DFT results

Q: What does LDA give for YCuSe$_{2}$ in C2/m?
A: The hole conductivity effective mass (directional harmonic mean) is 0.316 m_0.

Task: estimate the PBEsol result for BaSn$_{2}$S$_{3}$ in C2/c.
Answer: computed min. direct gap 1.599 eV

Q: What does r²SCAN give for Sr$_{2}$CuAuO$_{4}$ in P4/mmm?
A: The N(E) within ~0.2 eV of E$_{F}$ is 0.600 states/eV per atom, the spin polarisation of the electronic states near the Fermi level is -51.18 % and the maximum local spin moment is 0.099 μB.

Q: What does MACE-MPA-0 (machine-learned potential) give for Ti$_{4}$Zn in I4/mmm (+2.4% equibiaxial strain in (100), other strain components zero) (remark: without LO-TO splitting)?
A: The highest optical phonon frequency at Γ is 232 cm⁻¹.

Q: What does PBEsol give for SnSi$_{2}$Ge$_{3}$ in P3m1?
A: The bulk modulus is 68 GPa.

Q: What does r²SCAN give for Ga3B2P5 in Imm2?
A: The hole conductivity effective mass (directional harmonic mean) is 0.368 m_0 and the highest Γ-point phonon frequency of the simulation cell is 693.0 cm⁻¹.

Task: estimate the PET-OMat-S (machine-learned potential) result for Sc$_{2}$NiAl in P4/mmm.
Answer: E$_{form}$ -0.49 eV atom⁻¹

Q: What does rSCAN give for TaTiB$_{4}$ in Pmma (2:2 superlattice)?
A: The computed bandgap energy is 0.00 eV.

Task: estimate the TM result for LiHg2TlS4 in I-42m.
Answer: E$_{form}$ -0.40 eV atom⁻¹

Q: What does MACE-MPA-0 (machine-learned potential) give for Ca2Hf3O8 in C2/m?
A: The G$_{VRH}$ is 50.22 GPa, the E$_{VRH}$ is 132.0 GPa, the ν$_{VRH}$ is 0.314, the v$_{L}$ (polycrystal) is 5.298 km s⁻¹, the polycrystalline shear wave velocity is 2.757 km s⁻¹ and the Debye temperature from elastic constants is 377.7 K.

Q: What does MACE-MPA-0 (machine-learned potential) give for Ga$_{2}$SbS$_{4}$ in I4/m (+2.4% equibiaxial strain in (001), other strain components zero)?
A: The strain energy is 2.421 meV/atom and the mean in-plane stress σ$_{∥}$ (positive = tensile) is 0.580 GPa.

Experiment gives unstrained MgTa2O6 (P42/mnm) a volume of 11.38 Å³/atom (diffraction).
Task: estimate the HSE06 result for trirutile magnesium ditantalate (under uniaxial strain of +1.6% in the [110] direction).
Answer: V/N 11.5 Å^3/atom

Task: estimate the HSE06 result for Ruddlesden-Popper Ba2SnO4 in I4/mmm (+1.5% uniaxial strain along [100]).
Answer: computed min. direct gap 4.647 eV

Task: estimate the MACE-MPA-0 (machine-learned potential) result for MoIr$_{4}$Al$_{5}$ in P4/mmm.
Answer: bulk modulus 231 GPa

Q: What does PBEsol give for GaAl$_{2}$BAs$_{4}$ in Amm2?
A: The E$_{form}$ is -0.15 eV atom⁻¹.

Q: What does GW (G0W0@r²SCAN) give for Al4PAs3 in R3m?
A: The computed bandgap energy is 2.11 eV.

Task: estimate the HSE06 result for Al3PSb2 in I-4m2 (-4.5% biaxial strain in the (001) plane).
Answer: computed min. direct gap 1.366 eV

Q: What does LDA (VWN) give for Ni5SbTe2 in I4/mmm (at 4 GPa)?
A: The N(E) within ~0.2 eV of E$_{F}$ is 0.702 states/eV per atom.

Q: What does HSEsol give for HfSnPtSe$_{6}$ in R3 (biaxial ε$_{∥}$ = -2.4%, (0001) plane)?
A: The computed min. direct gap is 1.812 eV.

Q: What does HSE06 give for Al3BN2P2 in P3m1?
A: The E$_{form}$ is -0.73 eV atom⁻¹.

Task: estimate the LDA result for Sr$_{2}$Sc$_{2}$O$_{5}$ in C2/m (remark: doubtful: it includes the strain energy of another functional's geometry).
Answer: E$_{form}$ -3.49 eV atom⁻¹

Q: What does r²SCAN give for ZrAu$_{3}$ in I4/mmm?
A: The ab-plane ρ × λ is 10.38 10⁻¹⁶ Ω m² and the ρλ along the c-axis is 15.77 10⁻¹⁶ Ω m².

Q: What does PBEsol give for La$_{2}$Au$_{4}$Zn$_{3}$Cd in C222?
A: The V/N is 20.9 Å^3/atom.

Q: What does HSE06 give for Mg4HgSe2Te3 in Imm2?
A: The computed bandgap energy is 1.96 eV.

Q: What does Stillinger-Weber (force field) give for Cd$_{4}$Zn$_{2}$Se$_{3}$STe$_{2}$ in C2?
A: The polycrystalline shear wave velocity is 2.125 km s⁻¹ and the Debye temperature from elastic constants is 234.8 K.

Task: estimate the r²SCAN result for Mg2SrBr6 in P-62m.
Answer: ρ 4.142 g/cc, average nearest-neighbour interatomic distance 2.773 Å, cell length a 7.341 Å, unit-cell parameter c 5.288 Å and mean Mg-site bond distance (CN = 9) 3.182 Å

Task: estimate the HSEsol+SOC result for MoPtAl$_{2}$ in P4/mmm (-3% equibiaxial strain in (001), other strain components zero).
Answer: computed bandgap energy 0.00 eV

Q: What does r²SCAN give for Ta4V4Al3Sn in P2/m?
A: The ρ is 9.834 g/cc, the average nearest-neighbour interatomic distance is 2.654 Å, the cell length a is 5.167 Å, the b is 5.018 Å, the unit-cell parameter c is 7.341 Å and the β angle of the conventional unit cell is 90.47 deg.

Q: What does optB88-vdW give for Y3MoO6 in R-3?
A: The net magnetic moment μ is 0.00 Bohr magnetons per atom.

Q: What does r²SCAN give for NbCoSi in F-43m?
A: The V/N is 14.6 Å^3/atom.

Q: What does PBEsol give for TiCuZnAl in Pmmm (at the lattice parameters of TiAuZnAl)?
A: The lowest optical phonon frequency at Γ (imaginary shown as negative) is 104.6 cm⁻¹.

Q: What does GAM give for LiRh$_{2}$Sn in Fm$\bar{3}$m?
A: The E$_{form}$ is -0.51 eV atom⁻¹.